Simulation summary

1. LiMnAlSb2 [#115]: DFT (r2SCAN) volume 26 Å³/atom
2. UPS [#139]: r²SCAN+rVV10 volume 20 Å³/atom; vs measured: UPS (P4/nmm): volume = 19.34 Å³/atom (diffraction)
3. SbHCl2 [#11]: r²SCAN+D4 volume 26 Å³/atom
4. SrBe3O4 [#190]: DFT-PBE volume 10 Å³/atom; vs measured: volume = 10.21 Å³/atom (diffraction)
5. CsTl3F4 [Pm]: DFT (r2SCAN) volume 24 Å³/atom
6. Na2Li2TeO5 [#12]: r²SCAN+rVV10 volume 11 Å³/atom
7. TiRuF8 [#14]: r²SCAN+U volume 13 Å³/atom
8. BaFe2O3Se [P-31m]: DFT-PBE volume 18 Å³/atom
9. BeTiN2 [#12]: r²SCANh volume 9 Å³/atom
10. FeCl [F-43m]: r²SCAN+U+rVV10 volume 21 Å³/atom
11. PtGeS [#29]: DFT-PBE volume 17 Å³/atom
12. CuHgSeBr [#51]: r²SCAN+D4 volume 26 Å³/atom; vs measured: volume = 25.45 Å³/atom (diffraction)
13. Na(HF)2F·H2O [#20]: r²SCAN+rVV10 volume 10 Å³/atom
14. TlAgI2 [#140]: HSE06+D3 volume 32 Å³/atom; vs measured: volume = 33.30 Å³/atom (diffraction)
15. LiC4N3 [#12], without spin polarization: r²SCAN+rVV10 volume 13 Å³/atom
16. Li3Cr5O8 [#6]: r²SCAN+U volume 10 Å³/atom
17. Mn4F11 [#2]: r²SCAN+U volume 13 Å³/atom
18. NaPbIO6 [#102]: r²SCAN+rVV10 volume 13 Å³/atom
19. Mn2O2(SO4) [#111]: DFT-PBE volume 15 Å³/atom
20. SrHgHf2O6 [R32]: DFT (r2SCAN) volume 13 Å³/atom
21. layered perovskite rubidium tetrafluoromanganate(II): r²SCAN+rVV10 volume 17 Å³/atom
22. Ca2FeNbO6 [#146]: r²SCAN+U volume 12 Å³/atom
23. Fe3CrO6 [#8]: r²SCAN+U volume 11 Å³/atom
24. GaVF6 [R-3]: r²SCAN+rVV10 volume 12 Å³/atom
25. NbI4 [Cc]: DFT (r2SCAN) volume 38 Å³/atom
26. TlAgF6 [#84]: DFT (r2SCAN) volume 12 Å³/atom
27. RbNa2HoBr6 [C2]: r²SCAN+rVV10 volume 36 Å³/atom
28. Mn2O3(OH) [#11]: r²SCAN+U volume 9 Å³/atom
29. brannerite-type magnesium metavanadate: DFT (r2SCAN) volume 11 Å³/atom; vs measured: volume = 11.28 Å³/atom (diffraction)
30. Mn5(SO4)6 [#2]: DFT (r2SCAN) volume 13 Å³/atom
31. Cs2KBiF6 [#87]: DFT (r2SCAN) volume 22 Å³/atom; vs measured: Cs2KBiF6 (Fm-3m): volume = 21.83 Å³/atom (diffraction)
32. tarbuttite (zinc hydroxyphosphate): r²SCAN+D4 volume 11 Å³/atom; vs measured: volume = 10.82 Å³/atom (diffraction)